Simulation summary

We ran PET-OMat-S (machine-learned potential) on LaNdH6 (space group R-3m) and found that its VRH shear modulus G is 30.71 GPa, its modulus of elasticity (Hill average) is 81.52 GPa, its elastic tensor component C11 is 160.8 GPa, its elastic tensor component C12 is 49.00 GPa, its elastic tensor component C13 is 25.84 GPa and its elastic tensor component C33 is 185.4 GPa.
When PbSi5N8 (space group R-3m) is calculated with GFN1-xTB (tight binding), the VRH shear modulus G is 157.1 GPa, the modulus of elasticity (Hill average) is 377.2 GPa, the elastic tensor component C11 is 422.2 GPa, the elastic tensor component C12 is 97.30 GPa and the elastic tensor component C13 is 106.4 GPa.
We ran MACE-MPA-0 (machine-learned potential) on Sn4PbGe5 (space group R3m) and found that its VRH shear modulus G is 14.77 GPa, its modulus of elasticity (Hill average) is 39.67 GPa, its elastic tensor component C11 is 63.36 GPa, its elastic tensor component C12 is 30.84 GPa, its elastic tensor component C13 is 28.60 GPa and its elastic tensor component C33 is 78.07 GPa.
When LiAgS2 (space group Pnnm) is calculated with PET-OMAD-S (machine-learned potential), the VRH shear modulus G is 16.26 GPa, the modulus of elasticity (Hill average) is 42.97 GPa, the ν_H is 0.322, the isotropic aggregate V_P is 3.820 km/s, the polycrystalline transverse sound velocity is 1.959 km/s and the Debye temperature from elastic constants is 251.5 K.
When Zr5Al2C3 (space group R-3m) is calculated with PET-MAD-S 1.6 (machine-learned potential), the VRH shear modulus G is 98.60 GPa and the modulus of elasticity (Hill average) is 235.4 GPa.
We ran PBE on ordered Hf0.5Zr0.5SiO4 (space group I-4m2) and found that its VRH shear modulus G is 100.3 GPa, its modulus of elasticity (Hill average) is 259.3 GPa, its elastic tensor component C11 is 383.0 GPa, its elastic tensor component C12 is 59.52 GPa and its elastic tensor component C13 is 142.9 GPa.
We ran GFN1-xTB (tight binding) on ordered InP0.25As0.75 (space group R3m) and found that its VRH shear modulus G is 15.70 GPa, its modulus of elasticity (Hill average) is 43.07 GPa, its elastic tensor component C11 is 80.79 GPa, its elastic tensor component C12 is 45.69 GPa, its elastic tensor component C13 is 40.92 GPa and its elastic tensor component C33 is 86.99 GPa.
When ordered W0.5Mo2.5CrN4 (space group Cm) is calculated with MACE-MPA-0 (machine-learned potential) (remark: doubtful), the VRH shear modulus G is 197.0 GPa, the modulus of elasticity (Hill average) is 509.5 GPa, the ν_H is 0.293, the isotropic aggregate V_P is 8.404 km/s, the polycrystalline transverse sound velocity is 4.545 km/s and the Debye temperature from elastic constants is 711.2 K.
We ran PET-MAD-S 1.6 (machine-learned potential) on NaCsGeBr6 (space group F-43m) and found that its VRH shear modulus G is 6.39 GPa, its modulus of elasticity (Hill average) is 16.73 GPa, its elastic tensor component C11 is 28.50 GPa, its elastic tensor component C12 is 7.73 GPa, its elastic tensor component C44 is 4.56 GPa and its ν_H is 0.310.
We ran MACE-MPA-0 (machine-learned potential) on HfZrCN (space group P2_1/m) and found that its VRH shear modulus G is 175.6 GPa and its modulus of elasticity (Hill average) is 431.0 GPa.
We ran SevenNet-0 (machine-learned potential) on W2TaSi6 (space group Fmmm) and found that its VRH shear modulus G is 64.44 GPa and its modulus of elasticity (Hill average) is 175.2 GPa.
We ran PBE on cubic HgTe and found that its VRH shear modulus G is 12.50 GPa, its modulus of elasticity (Hill average) is 33.45 GPa, its elastic tensor component C11 is 43.81 GPa, its elastic tensor component C12 is 29.86 GPa, its elastic tensor component C44 is 18.46 GPa and its ν_H is 0.338. Experimentally, it has a shear modulus of 14.6 GPa (290 K, Hill average from single-crystal stiffnesses), a Young's modulus of 39.4 GPa (290 K, Hill average from single-crystal stiffnesses), a C11 of 53.6 GPa (zinc blende, 300 K), a C12 of 36.76 GPa (single crystal, 290 K, ultrasonic), a C44 of 20.4 GPa (single crystal, 290 K) and a Poisson's ratio of 0.344 (isotropic average of measured elastic constants).